{"compound": "ScPt5Sb", "space_group": "P4/mmm", "system": "at 1.5 GPa", "method": "SCAN+rVV10", "calculated energy gap [eV]": 0.00}
{"compound": "ZrTiTe4", "space_group": "P2/m", "system": "+2.4% biaxial strain in the (100) plane", "method": "HSE06+D3(BJ)", "calculated energy gap [eV]": 0.00}
{"compound": "ordered Mg0.2Cd0.8S0.6Te0.4", "space_group": "R3m, rhombohedral", "method": "hybrid DFT (HSE06)", "calculated energy gap [eV]": 1.03}
{"compound": "HfS3SeTa", "space_group": "Cm, monoclinic", "method": "HSE06+D3(BJ)", "calculated energy gap [eV]": 0.00}
{"compound": "GeNiTa", "space_group": "P4/nmm, tetragonal", "method": "PBEsol+DMFT", "calculated energy gap [eV]": 0.00}
{"compound": "Co2CrNNi", "space_group": "P4/mmm, tetragonal", "method": "DFT (r2SCAN)", "calculated energy gap [eV]": 0.00}
{"compound": "quartz-type GeO2", "system": "-3% [0001] uniaxial strain, lateral dimensions fixed", "method": "MS2", "calculated energy gap [eV]": 4.00, "lab value": "unstrained GeO2 (hexagonal, quartz type, P3121): band gap = 6.6 eV"}
{"compound": "tausonite (O3SrTi)", "system": "+3% [001]/[110] shear strain", "method": "hybrid DFT (HSE06)", "calculated energy gap [eV]": 3.24, "lab value": "unstrained O3SrTi (perovskite, Pm-3m): band gap = 3.1 eV (indirect)"}
{"compound": "ordered Hf0.25Zr0.5Ti0.25N", "space_group": "Pmmm, orthorhombic", "method": "hybrid DFT (HSE06)", "calculated energy gap [eV]": 0.00}
{"compound": "As4Au3Ca2", "space_group": "P4mm, tetragonal", "method": "PBEsol+SOC", "calculated energy gap [eV]": 0.00}
{"compound": "ordered Ge1.5Si1.5N4", "space_group": "R3, rhombohedral", "system": "uniaxially strained by +1.5% along [0001]", "method": "DFT (PBEsol)", "calculated energy gap [eV]": 2.79}
{"compound": "ordered Cs0.5Na1.5S", "space_group": "P-4m2, tetragonal", "method": "DD-r2SCANH", "calculated energy gap [eV]": 3.59}
{"compound": "Co2FeNi2Pt5", "space_group": "P2/m, monoclinic", "method": "DFT (PBEsol)", "calculated energy gap [eV]": 0.00}
{"compound": "N", "space_group": "R-3c, rhombohedral", "method": "GW (G0W0 from r2SCAN)", "calculated energy gap [eV]": 13.58, "lab value": "N2 (Pa-3): optical gap = 8.5 eV (film, 6 K, VUV absorption)"}
{"compound": "C3MoNTi3", "space_group": "R3m, rhombohedral", "system": "biaxial ε_∥ = -0.75%, (10-10) plane", "method": "hybrid DFT (HSE06)", "calculated energy gap [eV]": 0.00}
{"compound": "Pb2STe", "space_group": "R3m", "system": "-1% biaxial strain in the (0001) plane", "method": "DFT (r2SCAN)", "calculated energy gap [eV]": 0.69}